HSE06@PBE gives ordered Ga0.75Al0.25N (Pm) (under biaxial strain of -0.75% in the (001) plane) a calculated bandgap of 3.79 eV. In the lab, Ga0.75Al0.25N (alloy, P63mc) shows a band gap of 3.95 eV (film, 106 nm, 300 K, spectroscopic ellipsometry).
DFT-PBEsol predicts that AlAs2In6P5 (R3m) (under biaxial strain of +1.5% in the (0001) plane) has a strain energy of 4.433 meV per atom and an avg. in-plane stress (+ = tension) of 1.942 GPa.
PW91 gives PbSiC2 (P3m1) (-1% biaxial strain in the (10-10) plane) a strain energy of 2.907 meV per atom and an avg. in-plane stress (+ = tension) of -3.229 GPa.
DFT-PBEsol gives CsCl-type lithium auride (sheared by +3.6% between the [001] and [110] axes) a DOS near EF (about ±0.2 eV) of 0.240 states/eV per atom, an avg. Fermi velocity vF of 11.19 10⁵ m/s, a strain energy of 2.973 meV per atom and a τ_shear of 1.806 GPa.
DFT-HSE06 gives rutile nickel(II) fluoride (under biaxial strain of -0.8% in the (001) plane) a calculated smallest direct gap of 5.995 eV and a maximum site-projected spin moment of 1.779 Bohr magnetons. Experimentally, unstrained NiF2 (P42/mnm) has a band gap of 9.0 eV. Experimentally, unstrained NiF2 (rutile with small orthorhombic distortion below TN, P42/mnm) has an ordered moment of 1.96 μB (single crystal, for Ni, 10 K, high-energy nonresonant magnetic x-ray diffraction).
HSE06@PBE gives WMoO6 (Pmm2) (+2% biaxial strain in the (010) plane, other dimensions held) a calculated bandgap of 1.81 eV.
DFT (LDA) predicts that GePbSSe (Amm2) (remark: doubtful) has a hole effective mass mh* harmonically averaged over directions of 0.185 m₀.
PET-OMAD-S (machine-learned potential) predicts that CN3Nb2Ti2 (Pmmm) (-1% [010] uniaxial strain) has a volume of 10.1 Å³ per atom.
DFT-PBE predicts that BC2O (P222_1) (same cell size and shape as BC2N) has a total DOS at the Fermi energy of 0.220 states/eV per atom.
DFT-PBE predicts that yttrium oxyselenide (P-3m1) has a CBM effective mass of 0.64 m₀.
GW (G₀W₀@PBE) gives the beryllium zinc oxide BeZnO2 (P3m1) (under biaxial strain of -0.75% in the (0001) plane) a calculated bandgap of 4.02 eV.
DFT-PBEsol predicts that Cd2O6SiTi (P4/mmm) (remark: doubtful: it includes the strain energy of another functional's geometry) has an E_form of -2.07 eV/atom.
DFT-r2SCAN gives the Ta-Ru-Al compound TaRu2Al (P4/mmm) a DOS near EF (about ±0.2 eV) of 0.204 states/eV per atom and an avg. Fermi velocity vF of 5.014 10⁵ m/s.
DFT-r2SCAN predicts that fcc ruthenium has a DOS near EF (about ±0.2 eV) of 1.036 states/eV per atom and an avg. Fermi velocity vF of 7.106 10⁵ m/s.
DFT (LDA) gives Ba3F2O5Sc2 (I4/mmm) a hole effective mass mh* harmonically averaged over directions of 1.880 m₀.
DFT-PBEsol gives ferroelectric LiTaO3 (R3c) (-1% uniaxial strain along [11-20]) (remark: doubtful) a hole effective mass mh* harmonically averaged over directions of 2.165 m₀.